Calculated properties

Fe3N (P6322), spins up-up-down-down
functional: vdW-DF2
DOS within ~0.4 eV of EF: 1.228 states/eV per atom
maximum local spin moment: 2.014 Bohr magnetons
energy difference E − E(ferromagnetic start): 74.24 meV per Fe atom
lab value: Fe3N (P6322): ordered moment = 2.2 μB (powder, for Fe, 4.2 K, time-of-flight neutron diffraction)